Calculated properties

Task: estimate the PET-MAD-S 1.6 (machine-learned potential) result for NaCuHgTe₂ in P-4m2.
Answer: mean atomic volume 28.5 Å3/atom

Task: estimate the HSE06@PBE result for ordered In₀.₅Ga₀.₅N in R-3m.
Answer: theoretical electronic band gap 1.33 eV
Experimentally, In0.5Ga0.5N (alloy, wurtzite, P63mc) has a band gap of 1.75 eV (film, 295 K, optical absorption).

Q: What does RPBE give for AgBiF4 in Cmmm?
A: The mean atomic volume is 19.5 Å3/atom.

Q: What does LDA give for In₂NP in P3m1?
A: The heat of formation is -0.02 eV per atom.

Q: What does GGA-PBE give for PdCu₃InBi in P-6m2?
A: The theoretical electronic band gap is 0.00 eV.

Q: What does GGA-PBE give for Ca₂ZrSnO₆ in Amm2?
A: The mean atomic volume is 14.9 Å3/atom.

Task: estimate the r²SCAN result for RhCo in P6₃/mmc.
Answer: net magnetic moment μ 1.36 μ_B/atom

Task: estimate the GGA-PBE result for SnSi5C6 in Pm.
Answer: mean atomic volume 11.4 Å3/atom

Q: What does CHGNet 0.3.0 (machine-learned potential) give for SnS in F-43m?
A: The energy per atom referenced to the Pnma structure is 106.6 meV per atom.

Q: What does SevenNet-l3i5 (machine-learned potential) give for chalcopyrite AgInS₂ in I-42d ((110) plane strained biaxially by -1%)?
A: The softest optical mode frequency at q = 0 (negative if unstable) is 36.83 1/cm.

Task: estimate the optB86b-vdW result for pyrite-type RhSe₂ (remark: doubtful: it includes the strain energy of another functional's geometry).
Answer: heat of formation -0.41 eV per atom

Task: estimate the GGA-PBEsol result for Na₄BN₂Cl in P4/mmm.
Answer: softest optical mode frequency at q = 0 (negative if unstable) 89.75 1/cm

Task: estimate the r²SCAN result for Au₄AgIn₂Sn in Pmm2.
Answer: average DOS within approximately ±0.2 eV of the Fermi level 0.322 states/eV per atom

Task: estimate the LDA result for a 2D sheet of TiTe₂.
Answer: average DOS within approximately ±0.2 eV of the Fermi level 0.496 states/eV per atom

Task: estimate the r²SCAN result for Cd3SSeTe in P3m1 (remark: without LO-TO splitting).
Answer: maximum zone-center phonon frequency (no LO-TO splitting) 283 1/cm

Task: estimate the GGA-PBE result for InAu₇O₄ in C2/m.
Answer: mean atomic volume 19.3 Å3/atom

Q: What does PET-OMAD-S (machine-learned potential) give for β-GaN (+2.4% strain applied along the [001] axis)?
A: The softest optical mode frequency at q = 0 (negative if unstable) is 520.7 1/cm.

Task: estimate the CHGNet 0.3.0 (machine-learned potential) result for La2WO6 in I-42m.
Answer: mean atomic volume 17.0 Å3/atom
Experimentally, La2WO6 (Pmn21) has a volume of 15.04 Å³/atom (298 K, diffraction).

Q: What does GFN1-xTB (tight binding) give for NiSi₂ in Fm-3m (-3% strain applied along the [110] axis)?
A: The mean atomic volume is 15.3 Å3/atom.
Experimentally, unstrained NiSi2 (Fm-3m) has a volume of 13.17 Å³/atom (diffraction).

Task: estimate the SevenNet-l3i5 (machine-learned potential) result for Mg5Zn2S7 in Immm.
Answer: softest optical mode frequency at q = 0 (negative if unstable) -69.29 1/cm

Task: estimate the MACE-MPA-0 (machine-learned potential) result for Cd3Zn3S5Se in P3m1.
Answer: heat of formation -0.69 eV per atom

Q: What does GGA-PBE give for NdNi₂GaAl₂ in Cmcm?
A: The heat of formation is -0.59 eV per atom.

Task: estimate the vdW-DF-C09 result for PbSnO₂ in P4/nmm.
Answer: conduction-band effective mass 0.27 m0

Q: What does r²SCAN give for Zr2Si3C5 in P3m1 (remark: doubtful)?
A: The conduction-band effective mass is 1.75 m0.

Task: estimate the GGA-PBE result for Li₃SnC₂ in Imm2 (remark: doubtful: the gap is so narrow that the bands may be inverted).
Answer: hole effective mass (harmonic mean over directions) 0.935 m0

Task: estimate the GGA-PBE result for ScAlO3 in Cc.
Answer: crystal density 2.700 g/cm^3, average nearest-neighbor distance 1.819 Å, unit-cell parameter a 9.760 Å, lattice parameter b 5.995 Å, c-axis lattice parameter 5.414 Å and ∠(a, c) of the conventional cell 111.3 degrees
Measurements on ScAlO3 (perovskite, Pnma) find a density of 4.28 g/cm³.

Task: estimate the GLLB-SC result for a 2D sheet of BiInBr₆ (in-plane ε_xx = ε_yy = +2.4%).
Answer: theoretical minimum direct energy gap 4.853 eV

Task: estimate the LDA result for TiO2 in Fd-3m.
Answer: mean atomic volume 23.8 Å3/atom
Measurements on TiO2 (P42/mnm) find a volume of 10.41 Å³/atom (diffraction).

Task: estimate the GGA-PBE result for SbNb2PO10 in Pm (remark: doubtful).
Answer: hole effective mass (harmonic mean over directions) 5.459 m0

Task: estimate the GGA-PBE result for a sheet of Sn2SSe (remark: doubtful).
Answer: ionization potential (IP) 4.36 eV

Task: estimate the SevenNet-0 (machine-learned potential) result for PbHg₂ZnTe₄ in Pmm2.
Answer: heat of formation -0.29 eV per atom

Task: estimate the GGA-PBEsol result for LaYAl₂O₆ in Imm2 (-1.5% strain applied along the [001] axis).
Answer: energy difference ΔE with respect to the unstrained lattice 2.663 meV per atom and uniaxial stress (+ tensile, − compressive) -5.222 GPa